Crystal & Symmetry & Case & Method & Remark & Result & experimental value \\
\hline
Co$_2$RhRb$_2$S$_4$(1 1 0) surface & Fmmm & 9.8 Å thin film & r2SCAN & - & net magnetization 0.44 μB per atom & - \\
Bi$_5$Sn$_2$In$_5$ & C2/m & magnesium-for-bismuth substitution (12-fold site), on 1 of 15 sublattice sites & PBEsol & - & unit cell dimension a 11.48 Å; unit cell dimension b 5.017 Å; lattice parameter c 12.78 Å; ⟨d$_{NN}$⟩ (dopant site, 12-fold coordination) 3.391 Å; lattice volume change on a per-atom basis -0.832 % & - \\
ilmenite-type ZnGeO3 & R-3 & Co substituting for Ge, 1 in 8 & GAM & - & substitution energy 3.92 eV & - \\
lithia (Li$_2$O) & P4$_2$/mnm & (1 0 0) face, 10.7 Å thin film & HSE06 & - & calculated energy band gap 3.29 eV & bulk Li2O (Fm-3m): band gap = 8.0 eV \\
Ag$_2$Ti$_3$ & I4/mmm & - & HSE06 & - & electronic DOS in a window of about ±0.4 eV centered on the Fermi energy 0.759 states/eV per atom & - \\
Ba4Bi2S & C2/m & (100) surface, 12.3 Å film & HSE06 & - & CBM depth below vacuum 1.89 eV & - \\
Ni$_4$Ta$_5$P$_4$ & P-1 & - & PBEsol & - & electronic DOS in a window of about ±0.4 eV centered on the Fermi energy 0.407 states/eV per atom & - \\
AuSrBa$_2$ & P4/mmm & neutral gold self-interstitial, 32-atom host supercell, chemical potentials taken from the elemental phases & r2SCAN+SOC & doubtful: it includes the strain energy of another functional's geometry & defect formation energy -1.74 eV & - \\
VMo$_3$S$_3$Te$_5$ & P1 & neutral sulfur self-interstitial, 24-atom host supercell, chemical potentials taken from the elemental phases & rVV10 & doubtful: the cells may differ in a second way, such as a distortion that only some of them made, so their differences needn't come from the stated change & defect formation energy 0.53 eV & - \\
BiCu$_4$Ag & F-43m & - & r2SCAN+rVV10+SOC & doubtful & electronic DOS in a window of about ±0.4 eV centered on the Fermi energy 0.209 states/eV per atom & - \\
TlCuHfS3 & Cmcm & Bi substituting for Hf, 1 in 6 & HSE06 & - & calculated maximum bandgap in the neighbourhood of the Fermi energy 1.852 eV; calculated HOMO-LUMO gap 0.000 eV & - \\
AlB6N7 & C2 & Ga substituting for B (site 3 of 3), 1 in 24 & HSE06 & - & calculated maximum bandgap in the neighbourhood of the Fermi energy 5.156 eV; calculated HOMO-LUMO gap 5.156 eV & - \\
In$_3$Se$_2$(1 0 0) surface & Fdd2 & 9.1 Å thin film & HSEsol & - & electronic DOS in a window of about ±0.2 eV centered on the Fermi energy 0.305 states/eV per atom & - \\
InNa$_5$S$_4$ & P2$_1$/m & tin-for-indium substitution, on 1 of 4 sublattice sites & LDA & doubtful: the moment doesn't fit the electron count, so bands are partly filled on this k-mesh & net spin magnetization integrated over the cell 0.744 Bohr magnetons; maximum local spin moment 0.144 Bohr magnetons & - \\
SnPbSSe(0 1 0) surface & Cm & 12.6 Å thin film & vdW-DF2 & - & CBM depth below vacuum 3.85 eV & - \\
PbSnS2 & P3m1 & neutral H interstitial, 36-atom cell & r2SCAN-L & - & electronic DOS in a window of about ±0.4 eV centered on the Fermi energy 0.185 states/eV per atom & - \\
TiWO$_4$(1 1 0) surface & I4$_1$md & 9.5 Å thin film & PBEsol & - & WF 4.82 eV & - \\
InCdSbSe & - & (11-20)-oriented film, ~9 Å thick, indexed on the ordered crystal's axes, outermost Sb replaced by P & LDA & - & VBM depth below vacuum 5.49 eV & - \\
diamond cubic elemental silicon & Fd-3m & substitutional iron atom, on 1 of 32 sublattice sites & GFN1-xTB (tight binding) & doubtful & calculated maximum bandgap in the neighbourhood of the Fermi energy 0.205 eV & undoped Si (diamond cubic, Fd-3m): band gap = 1.12 eV (300 K, absorptance spectroscopy with Tauc analysis) \\
Zn$_2$AuPd$_8$(0 0 1) surface & C2/m & 5.9 Å thin film & r2SCAN & - & electronic DOS in a window of about ±0.2 eV centered on the Fermi energy 0.702 states/eV per atom & - \\
SnGa$_2$Au$_2$ & P6$_3$/mmc & - & PBEsol & - & bulk modulus K 89 GPa & - \\
TiRb$_2$Cl$_4$Br$_2$(1 0 0) surface & I4/mmm & 7.1 Å thin film & LDA & doubtful: it includes the strain energy of another functional's geometry & surface formation energy 0.15 J m⁻² & - \\
BiSn$_5$Mg$_6$ & C2/m & germanium-for-tin substitution (site 3 of 3), on 1 of 10 sublattice sites & r2SCAN & - & substitution energy 0.21 eV & - \\
Sn$_2$Sr$_4$Sb$_3$P & Cm & - & PET-OMat-S (machine-learned potential) & - & bulk modulus K 30 GPa & - \\
yttrium hexaboride (YB$_6$) & Pm-3m & bismuth-for-yttrium substitution, on 1 of 8 sublattice sites & r2SCAN+SOC & - & substitution energy 6.06 eV & - \\
Co$_4$WTi$_5$(1 1 0) surface & P4/mmm & 8.5 Å thin film & r2SCAN & - & calculated energy band gap 0.00 eV & - \\
Fr2ScInCl6 & Fm-3m & (110) surface, 7.7 Å film & HSE06 & - & calculated energy band gap 4.62 eV & - \\
Zr$_3$O & P6$_3$22 & fluorine-for-oxygen substitution, on 1 of 6 sublattice sites & r2SCAN & - & unit cell dimension a 5.669 Å; lattice parameter c 5.205 Å; ⟨d$_{NN}$⟩ (dopant site, 6-fold coordination) 2.356 Å; lattice volume change on a per-atom basis 0.805 % & - \\
AgAuPdLa(11-20) surface & R3m & 6.9 Å thin film & PBEsol & - & electronic DOS in a window of about ±0.2 eV centered on the Fermi energy 0.494 states/eV per atom & - \\
AlGa$_4$Sb$_5$(1 0 0) surface & I-4m2 & 4.3 Å thin film & HSE06 & - & VBM depth below vacuum 5.28 eV & - \\
Ge$_4$P$_5$N$_3$ & R3 & - & PBEsol & - & volume per atom 13.9 Å³/atom & - \\
Ga2Al3P5 & C2 & (100) surface, 17.3 Å film & r2SCAN & - & VBM depth below vacuum 5.36 eV & - \\